Simulation summary

formula	space group	system	method	result	measured
β-Si3N4	-	initialized in the P63/m phase	PET-OMAD-S (machine-learned potential)	volume 10 Å³ per atom	volume = 10.40 Å³/atom (295 K, diffraction)
ZnCd3S3Se	R3m	+1.6% biaxial strain parallel to (10-10)	PBEsol+D3	energy relative to the unstrained cell 3.249 meV/atom; mean in-plane stress, positive in tension 1.425 GPa	-
X1-Lu2SiO5	-	-1.5% biaxial strain parallel to (001)	PET-OMat-S (machine-learned potential)	volume 12 Å³ per atom	unstrained Lu2SiO5 (P21/c): volume = 12.04 Å³/atom (diffraction)
KLiNb2O6	R3	-	GGA-PBE	hole mass (harmonic mean over directions) 1.685 m_e	-